First-principles data

We ran RPBE on CrCl3 [C2/m] and found that its theoretical minimum direct energy gap is 1.68 eV. In the lab, CrCl3 (C2/m) shows an optical gap of 3.1 eV (monoclinic layered, optical transmission).
When Os2Si3 [Pbcn] is calculated with vdW-DF2, the volume is 15 Å^3/atom. Experiment gives Os2Si3 (Pbcn) a volume of 13.74 Å³/atom (diffraction).
When rocksalt PbSe [#225] is calculated with r²SCAN+D4, the volume is 29 Å^3/atom. Experimentally, PbSe (Fm-3m) has a volume of 28.67 Å³/atom (298 K, diffraction).
We ran BEEF-vdW on half-Heusler NbFeSb and found that its aggregate shear modulus is 79.0 GPa, its isotropic Young's modulus is 204 GPa, its isotropic Poisson ratio ν is 0.289, its elastic stiffness c11 is 303 GPa, its elastic stiffness c12 is 89.6 GPa and its elastic stiffness c13 is 89.6 GPa.
We ran DFT (r2SCAN) on Si-I and found that its incompressibility is 97 GPa. In experiments on it, the bulk modulus is 98 GPa (diamond).
When NdVO4 [I41/amd] is calculated with DFT (LDA), the E_form is -3.3 eV/atom.
When orthorhombic perovskite ScAlO3 is calculated with HSE06+D3, the incompressibility is 241 GPa. In experiments on ScAlO3 (Pnma), the bulk modulus is 218 GPa (orthorhombic perovskite, 298 K).
We ran optB88-vdW on C15 NbCr2 [Fd-3m] and found that its spin moment per Nb atom is 0.00 μB and its spin moment per Cr atom is 0.00 μB.